Computed values

the TiSnMoO7 (001) surface (P2_1/m) was studied in band alignment in G0W0 (on r²SCAN's bands), where its G0W0 ionization potential equals 9.89 eV and its depth of the G0W0 conduction band minimum below the vacuum level at the most stable surface equals 6.24 eV.
ScPt7 (I4/mmm) was studied in DFT (r2SCAN), where its calculated density equals 18.83 g cm⁻³, its energy above the lowest-energy combination of other phases equals 7 meV/atom, its cohesive energy per atom equals 6.04 eV per atom and its N(E_F) equals 0.95 per eV per atom.
Ti2ZnSb3 (Fmm2) was studied in DFT (r2SCAN), where its elastic shear modulus equals 26 GPa and its modulus of elasticity equals 70 GPa.
Within hybrid DFT (HSE06), YMnFeO4 (P2_1/c) is found to have a net magnetization of 0.00 μB per atom.
The (0001) surface of Sr3Ca3RhPd2 (P-62m) was studied in DFT (r2SCAN), where its surface energy σ equals 0.63 J m-2.
BaAu2O4 (Cmmm) was studied in DFT (r2SCAN), where its V/N equals 17.6 Å³/atom. Measurements on BaAu2O4 (I41/a) find a volume of 15.14 Å³/atom (diffraction).
Within DFT (r2SCAN), Y2Sc2SnSiO (C2/m) is found to have a net magnetization of 0.22 μB per atom.
the WAl3 (119) surface (C2/m) was studied in DFT (r2SCAN), where its surface energy σ equals 1.66 J m-2.